Simulation summary

Calculations on an As atom occupying a C lattice site (site 6 of 6) in TiSiC2 (No. 156) (on 1 of 18 sublattice sites) with PBEsol yield a lattice parameter a of 3.194 angstrom, a cell parameter along the c axis of 16.17 angstrom, an average distance from the impurity site to the 4 nearest atoms of 2.437 angstrom and an atomic volume change ΔΩ/Ω_0 of 2.847 %.
Calculations on Hf2V2GeSi (No. 99) with PBEsol yield a D(E) averaged from about 0.4 eV below to about 0.4 eV above E_F of 0.463 states/eV per atom.
Calculations on hexagonal lanthanum oxysulfide with SevenNet-0 (machine-learned potential) yield a volume of 20 Å³/atom. Experiment gives it a volume of 19.70 Å³/atom (diffraction).
Calculations on a Ga atom occupying a Zn lattice site in ilmenite zinc metastannate (on 1 of 8 sublattice sites) with PBEsol+D3 (remark: doubtful: it includes the strain energy of another functional's geometry) yield a ΔE_sub of -0.1 eV.
With PBEsol, we obtain for the (10-10) surface of Hf3Sb2S3 (P-62m) (6.2 Å film) a calculated band gap of 0.0 eV.
Calculations on Ge2SiN4 (No. 122) with HSE06@PBE yield a calculated band gap of 3.7 eV.
Calculations on GaN (R-3m) with PET-OMat-S (machine-learned potential) yield a volume of 12 Å³/atom. Experimentally, GaN (P63mc) has a volume of 11.52 Å³/atom (diffraction).
Calculations on Cd5ZnP2As2 (No. 65) with PET-OMat-S (machine-learned potential) yield a formation energy per atom of 0.0 eV per atom.
With HSE03, we obtain for a neutral Li vacancy (6-fold site) in Li4NI (R-3m) (24-atom cell) (remark: doubtful) a calculated largest spacing between adjacent energy levels near the Fermi level of 2.067 eV and a total magnetic moment per cell of 1 μB.
Calculations on the (100) face of MgAl2 (No. 63) (6.2 Å thick film) with r2SCAN (remark: doubtful) yield a D(E) averaged from about 0.2 eV below to about 0.2 eV above E_F of 0.504 states/eV per atom.
Calculations on In substituting for Zn (site 1 of 5) in MgZn5O6 (Cm) (1 in 15) with PBE yield a calculated largest spacing between adjacent energy levels near the Fermi level of 1.080 eV and a calculated HOMO-LUMO energy gap ΔE_HL of 0.000 eV.
With r²SCAN+D3(BJ), we obtain for a sheet of ZrNCl (R-3m) (1 layer) a cleavage energy of 0.3 J m-2.
Calculations on the (110) face of MgPb (No. 123) (13.1 Å thick film) with PBE yield an average nearest-neighbor distance ⟨d_NN⟩ of 3.211 angstrom, a height difference between the highest and lowest nuclei in the film of 10.41 angstrom and a min. internuclear distance of 3.185 angstrom.
Calculations on the (11-20) face of gamma-molybdenum monocarbide (No. 187) (4.4 Å thick film) with PBE yield a work function of 4.2 eV. Measurements on MoC (phase not stated) find a work function of 3.8 eV.
Calculations on the (11-20) face of In3GaAlSb5 (No. 160) (4.5 Å thick film) with PBEsol yield an E_surf of 0.4 J m-2.
With PBEsol, we obtain for HfZrTi2Si8 (No. 8) a formation energy per atom of -0.7 eV per atom.
With WC, we obtain for Na3LiV4O12 (C2) (remark: doubtful: it includes the strain energy of another functional's geometry) a formation energy per atom of -2.3 eV per atom.
With revPBE+D3(BJ), we obtain for a sheet of Ga2TeSe (R3m) (3 layers) a calculated band gap of 0.7 eV. Experimentally, GaTe0.5Se0.5 (alloy, monoclinic, C2/m) has a band gap of 1.8 eV (nanostructure, photoluminescence).
With r2SCAN, we obtain for the (10-10) face of SnGe (No. 186) (11.2 Å film with H-terminated surfaces) a calculated band gap of 0.7 eV.
Calculations on a neutral vacancy on the Br sublattice in vacancy-ordered double perovskite cesium hexabromostannate (36 atoms per supercell) with PBE (remark: doubtful: the moment doesn't fit the electron count, so bands are partly filled on this k-mesh) yield a total magnetic moment per cell of 0.750 μB and a maximum atom-resolved spin moment of 0.265 μB.
With LDA, we obtain for ZrSiGeO6 (No. 3) (remark: doubtful: it includes the strain energy of another functional's geometry) a ZrSi2O6–ZrGe2O6 mixing energy (C222 endmembers as reference) of 3.48 meV/atom.
Calculations on a thin (0001)-oriented layer of Zr3Al (roughly 10 Å in thickness, outermost Zr sites occupied by Nb) with optB88-vdW yield a D(E) averaged from about 0.2 eV below to about 0.2 eV above E_F of 1.123 states/eV per atom.
Calculations on a 2D slab of vanadyl molybdate (VMoO5) (No. 85) (1L nanosheet) with r²SCAN+D3(BJ) yield an average nearest-neighbor distance ⟨d_NN⟩ of 1.706 angstrom, a z_max − z_min of the atomic positions of 6.346 angstrom and a lattice parameter a of 6.445 angstrom.
Calculations on a Cd atom occupying an In lattice site (site 1 of 3) in Sc5In3N8 (No. 8) (on 1 of 6 sublattice sites) with TPSS (remark: doubtful) yield a total magnetic moment per cell of 0.413 μB and a maximum atom-resolved spin moment of 0.058 μB.
With GFN1-xTB (tight binding), we obtain for Re substituting for Mo in a sheet of MoS2 (25% Re) a calculated largest spacing between adjacent energy levels near the Fermi level of 0.742 eV and a calculated HOMO-LUMO energy gap ΔE_HL of 0.000 eV.
Calculations on the (11-20) face of MnZnS2 (No. 156) (5.8 Å thick film) with r2SCAN (remark: not the ground state) yield a total magnetic moment per atom of 1.2 Bohr magnetons per atom.
With PBE, we obtain for OsFeNi2B4 (Pm) (remark: doubtful: the cell and its end members may not have kept one structure) an OsFe3B4–OsNi3B4 mixing energy (Pm endmembers as reference) of -0.286 meV/atom.
With PBEsol, we obtain for the (11-20) surface of YSc (P-6m2) (3.4 Å film) an E_surf of 1.3 J m-2.
With r2SCAN, we obtain for the (110) face of CsCl-type ruthenium monosilicide (No. 221) (10.2 Å thick film) a work function of 5.0 eV.
Calculations on the (100) face of WMo (No. 65) (4.7 Å thick film) with PBE yield a work function of 3.5 eV.
Calculations on the (0001) face of SiSn (No. 187) (14.1 Å film with H-terminated surfaces) with PBE yield an electron affinity χ of 4.2 eV.
With PBE, we obtain for the (11-20) face of Al3As2Sb (No. 156) (8.3 Å thick film) a valence band maximum below the vacuum level of 5.0 eV.